DFT results

Q: What does DFT (r2SCAN) give for AlCInZr (P6̄m2, No. 187)?
A: The V/N is 16.8 Å³/atom.

Experiment gives unstrained LaIrSi3 (I4mm) a volume of 17.99 Å³/atom (diffraction).
Q: What does DFT (PBEsol) give for LaIrSi3 (I4mm) (-1.5% biaxial strain in the (110) plane)?
A: The V/N is 17.5 Å³/atom.

Q: What does revPBE+D3(BJ) give for CdI2-type Se₂Sn (+2.25% axial strain along [112̄0] at fixed cross-section)?
A: The strain energy is 4.159 meV/atom and the uniaxial stress (tension positive) is 2.321 GPa.

Q: What does DFT (r2SCAN) give for NbS₄Te₄W₃ (Pm, No. 6) (remark: doubtful: it includes the strain energy of another functional's geometry)?
A: The E_form is -0.52 eV/atom.

Q: What does PET-OMat-S (machine-learned potential) give for rutile HfO₂ (+3% (001) biaxial strain, out-of-plane dimension fixed)?
A: The strain energy is 29.29 meV/atom and the half-trace of the in-plane stress tensor (compression negative) is 11.40 GPa.

Q: What does DFT (PBE) give for layered perovskite Sr2MoO4 (I4/mmm)?
A: The V/N is 14.3 Å³/atom.

Task: estimate the DFT (r2SCAN) result for a sheet of BiSbTe3 (remark: doubtful).
Answer: valence band maximum below the vacuum level 5.37 eV

Q: What does SCAN give for B2 MnPd (+1.5% biaxial strain parallel to (001))?
A: The magnetization M is 0.00 μB per atom.

Q: What does DFT (LDA) give for ordered Cd₀.₅Hg₀.₅ZrS₃ (R32, No. 155) (+0.8% biaxial strain parallel to (0001)) (remark: doubtful)?
A: The directionally averaged hole effective mass (harmonic mean) is 0.398 mₑ.

Task: estimate the DFT (PBE) result for O₆Si₂Ti (C222, No. 21) (at 3 GPa).
Answer: longest O bond length in the first coordination shell 1.804 Å and relative change in volume ΔV/V0 -2.701 %

Q: What does DFT (LDA) give for HfSSe (P3m1) (+3% biaxial strain in the (0001) plane)?
A: The me* is 0.58 mₑ.

Q: What does DFT (LDA) give for L10 NiPt (P4/mmm)?
A: The V/N is 12.5 Å³/atom.

Task: estimate the BLYP result for InScN2 (P3m1).
Answer: lowest q = 0 optical phonon frequency ν_opt (minus sign if imaginary) 120.9 cm^-1

Experimentally, F2Ni (P42/mnm) has a volume of 11.11 Å³/atom (diffraction).
Q: What does DFT (PBEsol) give for rutile F₂Ni?
A: The V/N is 10.9 Å³/atom.

Q: What does r2SCAN+rVV10 give for LiInSe2 (Pna21) (-2% biaxial strain in the (010) plane)?
A: The V/N is 25.5 Å³/atom.

Q: What does DFT (r2SCAN) give for CdGeIn₂O₆ (P6̄m2, No. 187)?
A: The unit-cell parameter a is 3.494 Å, the c-axis lattice parameter is 12.42 Å, the crystallographic density Dx is 6.456 g/cc, the mean nearest-neighbour (NN) spacing is 1.991 Å, the distance from cadmium to the closest atom in its first coordination shell is 2.017 Å and the longest Cd bond length in the first coordination shell is 2.017 Å.

Measurements on As2CdO6 (P-31m) find a volume of 10.91 Å³/atom (293 K, diffraction).
Q: What does DFT (LDA) give for As₂CdO₆ (P3̄1m, No. 162)?
A: The V/N is 11.0 Å³/atom.

Task: estimate the DFT (PBE) result for ordered NaTa₀.₅Nb₀.₅O₃ (Fm3̄m, No. 225) (remark: doubtful).
Answer: directionally averaged hole effective mass (harmonic mean) 1.656 mₑ

Q: What does PBE+rVV10L give for AgAuIn₂Sn₆ (C2, No. 5)?
A: The DOS within ~0.2 eV of EF is 0.403 states/eV per atom.

Task: estimate the r2SCAN+rVV10 result for rock salt ITl.
Answer: polycrystalline shear modulus in the Voigt-Reuss-Hill approximation 6.67 GPa, Hill Young's modulus EH 17.84 GPa, energy per atom referenced to the Cmcm structure 17.10 meV/atom and Hill-averaged Poisson ratio 0.337

Task: estimate the SevenNet-l3i5 (machine-learned potential) result for ordered W₁.₅Mo₀.₅IrCu (Pm, No. 6).
Answer: V/N 14.7 Å³/atom

Q: What does DFT (PBEsol) give for FH₂La (P6/mmm, No. 191) (-1% [112̄0] uniaxial strain)?
A: The strain energy is 0.644 meV/atom and the uniaxial stress (tension positive) is -1.000 GPa.

Task: estimate the DFT (r2SCAN) result for BeLa2Sb2Se (P-6m2).
Answer: unit-cell parameter a 4.633 Å, c-axis lattice parameter 11.74 Å, crystallographic density Dx 4.637 g/cc and mean nearest-neighbour (NN) spacing 2.728 Å

Q: What does DFT (PBEsol) give for Al4Sb3As (P-43m)?
A: The V/N is 27.5 Å³/atom.

Task: estimate the DFT (PBEsol) result for Cu2GaAlO4 (P2/m).
Answer: calculated lowest direct bandgap 1.467 eV

Q: What does DFT (PBEsol) give for Al₂As₃Ga (I4̄m2, No. 119)?
A: The V/N is 22.9 Å³/atom.

Task: estimate the PET-MAD-S 1.6 (machine-learned potential) result for C₆Hf₃Nb₂Ta (P3̄m1, No. 164) (+2.4% biaxial strain parallel to (112̄0)).
Answer: strain energy 21.43 meV/atom and half-trace of the in-plane stress tensor (compression negative) 11.72 GPa

Q: What does WC give for a sheet of NbWTaS6?
A: The valence band maximum below the vacuum level is 5.82 eV.

Task: estimate the MACE-MPA-0+D3(BJ) (machine-learned potential) result for HfZr3S8 (Amm2).
Answer: V/N 20.2 Å³/atom

Q: What does DFT (r2SCAN) give for CNZr₂ (C2/m, No. 12)?
A: The mean bond length between the Zr site and its 6 nearest neighbours is 2.326 Å.

When O2Si (P42/mnm) is measured, the optical gap is 8.75 eV (single crystal, 290 K, optical absorption threshold).
Q: What does vdW-DF-C09 give for beta-quartz O₂Si?
A: The calculated lowest direct bandgap is 5.724 eV.

Task: estimate the optB88-vdW result for O₆Si₂Zr (C222, No. 21) (+2% axial strain along [100] at fixed cross-section).
Answer: me* 0.63 mₑ